Computed values

Crystal  Symmetry  Case  Functional  Calculated E_g^dir [eV]  observed
AlBN₂  #160  (0001) in-plane biaxial strain of +1.6%  HSE06@PBE  5.389  -
sphalerite-type cadmium telluride  -  -  HSE06  1.328  band gap 1.44 eV (298 K)
lonsdaleite silicon  -  -  GW (G0W0@PBE)  1.639  Si (Fd-3m): smallest direct gap 3.5 eV (298 K, at zone centre)
zinc-blende boron nitride  -  pressurized to 12 GPa  WC  8.994  BN (hexagonal (layered), P63/mmc): smallest direct gap 6.42 eV (film, 300 K, photocurrent excitation spectroscopy)
zinc-blende ZnTe  -  pressurized to 4.5 GPa  GW (G0W0@PBE)  2.696  ZnTe (cubic, F-43m) at ambient pressure: band gap 2.28 eV (300 K, direct)
spinel Al₂MgSe₄  -  -  r²SCAN  2.261  -
NaTaN2  R-3m  -0.8% biaxial strain in the (11-20) plane  HSE06@PBE  3.085  -
AlGaBAs₃  #156  (112̄0) in-plane biaxial strain of +2%  r²SCAN  0.318  -
rock-salt CdS  Fm-3m  -  PBE  1.929  CdS (P63mc): band gap 2.42 eV (bulk)
zinc-blende aluminum arsenide  #216  pressurized to 1 GPa  HSE06  2.983  AlAs (zincblende, F-43m) at ambient pressure: smallest direct gap 2.95 eV (300 K)
rock-salt strontium oxide  #225  pressurized to 6 GPa  HSE06@PBE  5.025  SrO (NaCl structure, Fm-3m) at ambient pressure: smallest direct gap 5.79 eV (2 K, at X)
Al₂GaP₂As  #156  -  HSE06  2.592  -
rhombohedral lanthanum oxyfluoride  #166  -  PBEsol  4.242  -
YKS₂  #166  -  HSE06@PBE  4.129  -
NaCl-type rubidium bromide  -  pressurized to 1.5 GPa  GW (G0W0@PBE)  6.964  RbBr (rocksalt, Fm-3m) at ambient pressure: band gap 7.4 eV
Na₂KSb  #225  pressurized to 6 GPa  PBEsol  1.685  Na2KSb (cubic, AlCu2Mn type, Fm-3m): band gap 1.0 eV (p-type)
matlockite-type BaFCl  -  pressurized to 1.5 GPa  PBEsol  5.171  -
gold(I) sulfide (Au₂S)  #224  -  HSE06  2.461  -
antifluorite sodium selenide  -  -3% uniaxial strain parallel to [001]  HSE06+D3(BJ)  3.028  -
Al₂ScN₃  #156  -  GW (G0W0@PBE)  4.142  -
YNaSe₂  #166  -  HSE06@PBE  3.810  -
ScGaN2  R-3m  on the lattice of ScInN2  PBEsol  1.760  -
InAl2As2Sb  I-4m2  -  RPBE  0.515  -
cubic BAs  F-43m  +0.75% biaxial strain in the (001) plane  mBJ  3.661  unstrained BAs (F-43m): smallest direct gap 4.12 eV (298 K, ellipsometry)